Ti$_{3}$Ga (space group Pmmn, #59) was studied in r²SCAN (remark: metallic, and in good metals electrons carry most of the heat), where its κ$_{e}$ (Wiedemann–Franz, 300 K) equals 11 W/mK, its K/G equals 1.69, its P-wave velocity V$_{P}$ equals 6.31 km/s, its transverse elastic wave velocity v$_{t}$ equals 3.63 km/s, its average sound speed v$_{avg}$ equals 4.03 km/s, its characteristic Debye temperature Θ equals 473 K and its minimum lattice contribution to the thermal conductivity equals 1.2 W/mK. In experiments on Ti3Ga (P63/mmc), the Debye temperature is 430 K (polycrystal, calorimetric, specific heat).

Within r2SCAN+SOC, FeF$_{3}$ (space group Pm-3m, #221) is found to have an iron orbital moment m$_{orb}$ for S ∥ a of 0.009 μB.

Li3Y3PaS8 (space group R-3m) was studied in r²SCAN, where its EFG V$_{zz}$ (Li) equals 0.025 ×10²¹ V/m², its (V$_{xx}$ − V$_{yy}$)/V$_{zz}$ at the Li site equals 0.21, its Li quadrupolar coupling constant C$_{Q}$ (absolute value) equals 0.024 MHz, its highest nuclear quadrupole resonance frequency of lithium equals 0.012 MHz, its EFG V$_{zz}$ (Y) equals 1.93 ×10²¹ V/m² and its (V$_{xx}$ − V$_{yy}$)/V$_{zz}$ at the Y site equals 0.29.

Within r²SCAN, PrNiZn (space group P-62m, #189) is found to have a ρλ along the worst axis of 21.7 ×10⁻¹⁶ Ω m².

Within r2SCAN+rVV10, ordered Cd$_{0.5}$Zn$_{0.5}$Se (space group Pnma, #62) is found to have a hole mass along the b-axis of 0.27 m0, a hole eff. mass (c direction) of 2.2 m0 and a hole eff. mass (a direction) of 2.7 m0.

MgGa (space group I41/a) was studied in r²SCAN, where its bandwidth of hyperbolic dispersion equals 0.00 eV and its average interband contribution to Im(ε) in the 800–2500 nm range equals 56.

Within r2SCAN+rVV10, Cs2RbCu2Br6 (space group C2/m) is found to have a volume per atom of 37 Å3/atom.

Within r²SCAN, K$_{3}$Tm(PO$_{4}$)$_{2}$ (space group P2$_{1}$/m, #11) (remark: 4f levels left out) is found to have a bandgap pressure coefficient α$_{P}$ of 94.7 meV/GPa, a theoretical slope of E$_{g}$ versus the natural logarithm of volume of -5.65 eV, a theoretical direct-gap volume deformation potential a$_{V}$ of -5.57 eV and a bulk modulus (K) of 59.7 GPa.

Within r²SCAN, W$_{2}$NiIr$_{9}$ (space group P4/mmm, #123) is found to have a volume per atom of 14 Å3/atom.

La$_{2}$Tc$_{2}$Br (space group P6$_{3}$/mmc, #194) was studied in r2SCAN+rVV10, where its La 5d orbital occupancy per atom equals 2.1, its DOS-weighted average of E − E$_{F}$ over occupied La 5d states equals -2.27 eV, its La 4f orbital occupancy per atom equals 0.2, its DOS-weighted average of E − E$_{F}$ over occupied La 4f states equals -2.08 eV, its Tc 4d orbital occupancy per atom equals 6.1 and its DOS-weighted average of E − E$_{F}$ over occupied Tc 4d states equals -2.63 eV.

Ca2Cu2ThS5 (space group C2/m) was studied in r²SCAN, where its nearest-neighbour Cu–S distance equals 2.32 Å, its nearest-neighbour Th–S distance equals 2.79 Å and its nearest-neighbour Ca–S distance equals 2.82 Å.

Within r²SCAN, CrNi$_{2}$Ir$_{2}$ (space group Immm, #71) is found to have a Fermi-level DOS including spin-orbit effects of 1.15 per eV per atom and an E$_{coh}$ (SOC) of 5.15 eV atom⁻¹.

Cu$_{4}$GaSn (space group Cmcm, #63) was studied in r²SCAN, where its formation energy per atom equals 0.0 eV atom⁻¹.

Within r²SCAN, Si(PO$_{4}$)(OH) (space group C2/c, #15) is found to have an E(VB) − E(VB−1) of 0.41 eV.

K2Ag4S3 (space group C2/m) was studied in r2SCAN shifted to the HSE06 gap, where its RI (589 nm, ⊥ bc plane) equals 2.62, its refractive index for 589 nm light polarised parallel to the b-axis equals 2.64 and its refractive index n in the crystallographic c direction at λ = 589 nm equals 2.89.

Within r2SCAN+SOC, LaAuS$_{2}$ (space group Pbcm, #57) is found to have a valence-band spin splitting Δ$_{v}$ of 0.00 meV, a linear-in-k valence-band spin-splitting parameter of 0.00 eV Å, a conduction band spin-splitting energy of 0.00 meV and a spin-splitting coefficient α for conduction electrons of 0.00 eV Å.